Simulation summary

r²SCAN gives Nd2GeO4 [C2/m] a heat of formation of -2.99 eV atom⁻¹.

r²SCAN gives MoO3 (molybdic anhydride) [P2_13] a magnetic moment of 0.00 μ_B/atom.

r²SCAN gives Fe3Co4Al intermetallic [Im-3m] a largest atomic magnetic moment of 3.05 μ_B, a μ0M of 1.90 T, a magnitude of the spin polarization at the Fermi level of 62 % and an energy of the lowest non-ferromagnetic order relative to the ferromagnetic state of 205 meV per magnetic atom.

r2SCAN+rVV10 predicts that a KNi4Sc16Ge4Te16(0001) slab [P-6m2] (non-spin-polarized) has a work function φ of 3.06 eV.

r²SCAN gives a Ti2BO(001) slab [Pmmm] a surface formation energy of 0.99 J/m².

r2SCAN+rVV10 gives the lanthanum actinium nitride LaAcN2 [Pc] a magnetic moment of 0.00 μ_B/atom.

r²SCAN predicts that HgPb3 [Pm-3m] has a shear elastic modulus of 7 GPa and a modulus of elasticity of 19 GPa.

r2SCAN+rVV10, against HSE06's band edges gives an interstitial chlorine atom (Cl(i)) in Al2Si4O10(O2) [P-1] a depth of the deepest CTL from the closest band edge of 2.00 eV, a donor energy level below the bottom of the conduction band of 4.93 eV and an EA − EV of 2.00 eV.

r²SCAN gives CsLi2Ti30Mo6N39 [P-3] a volume per atom of 10.2 Å3/atom.

r²SCAN predicts that the hafnium indium nitride Hf8In4N5 [R-3m] has a heat of formation of -1.23 eV atom⁻¹.

r²SCAN predicts that the (0001) surface of Ni3Ga2Al intermetallic [P-3m1] (non-spin-polarized) has a surface formation energy of 1.54 J/m².

r2SCAN+rVV10 predicts that the (112) surface of barium tin antimonide BaSnSb2 [I4/mcm] has a surface formation energy of 0.59 J/m².

r2SCAN+rVV10 predicts that the (001) surface of cesium strontium tantalum oxide Cs2SrTa2O7 [I4/mmm] has a surface formation energy of 0.21 J/m².

r²SCAN predicts that a Zr9C6As4(10-11) slab [R-3m] (remark: perhaps lowered by a distortion) has a surface formation energy of 1.61 J/m².

r²SCAN gives the (10-13) surface of barium gold antimonide BaAuSb [P6_3/mmc] a surface formation energy of 0.66 J/m².

r²SCAN predicts that an Ag4FeIr3(SO4)8(201) slab [C2/m] has a surface formation energy of 0.52 J/m².

r²SCAN predicts that TiSi2O6 [Pbca] has a crystallographic density Dx of 3.19 g/cm³, a decomposition energy (negative if stable) of 28 meV/atom and a cohesive energy of 6.55 eV atom⁻¹.

r2SCAN+rVV10 gives a Sr6Mg2Sb2Te5(01-15) slab [P-3m1] a surface formation energy of 0.62 J/m².

r2SCAN+U gives the (112) surface of copper gallium aluminum oxide CuGaAlO4 [P4_122] a surface formation energy of 1.41 J/m².

PBEsol gives Y5Se2S5 [C2/m] a crystallographic density Dx of 4.63 g/cm³, a decomposition energy (negative if stable) of 17 meV/atom and a total density of states (TDOS) at EF of 0.12 per eV per atom.

r²SCAN gives the (001) surface of Li2Pd2Zn intermetallic [I4/mmm] a surface formation energy of 0.31 J/m².

r2SCAN+rVV10 predicts that CsTa7Mo2N10 [P-6m2] has a heat of formation of -1.08 eV atom⁻¹.

r2SCAN+rVV10 gives the cesium sodium fluoride Cs6Na3F2 [P4/mbm] a heat of formation of -0.92 eV atom⁻¹.

r2SCAN+U gives Ba7NiFe8As16O44 [Pm] a shear elastic modulus of 33 GPa and a modulus of elasticity of 84 GPa.

r2SCAN+rVV10 predicts that marcasite-type RuSb2 [Pnnm] has a heat of formation of -0.30 eV atom⁻¹. When RuSb2 (Pnnm) is measured, the formation enthalpy is -50.4 kJ/mol (give or take 0.016, by direct synthesis calorimetry).

r2SCAN+rVV10 predicts that CaBe4SnO7 [P63mc] has a heat of formation of -2.85 eV atom⁻¹.

r2SCAN+U predicts that the (001) surface of MoO2 [Pbcn] has a work function φ of 5.01 eV. Experimentally, MoO2 (P21/c) has a work function of 5.9 eV (photoemission spectroscopy).

HSE06 gives ordered InAs0.8P0.2 [P2_1] a calculated Eg^dir of 0.60 eV and a calculated band gap in the presence of spin-orbit coupling of 0.50 eV.

HSE06+D3 gives AlSe [P63/mmc] a calculated Eg^dir of 3.05 eV, a calculated band gap in the presence of spin-orbit coupling of 1.60 eV, a crystallographic density Dx of 3.69 g/cm³ and a decomposition energy (negative if stable) of 40 meV/atom.

r²SCAN gives the (12-32) surface of Ti2CoAl3 intermetallic [R-3m] a surface formation energy of 1.97 J/m².

r²SCAN predicts that the barium iridium oxide BaIr3O6 [Cmcm] has a crystallographic density Dx of 8.81 g/cm³, a cohesive energy of 5.28 eV atom⁻¹ and a total density of states (TDOS) at EF of 0.347 per eV per atom.

HSE06 predicts that ZrIrAl intermetallic [P6_3/mcm] has a calculated Eg^dir of 0.13 eV, a crystallographic density Dx of 10.36 g/cm³ and a decomposition energy (negative if stable) of 40 meV/atom.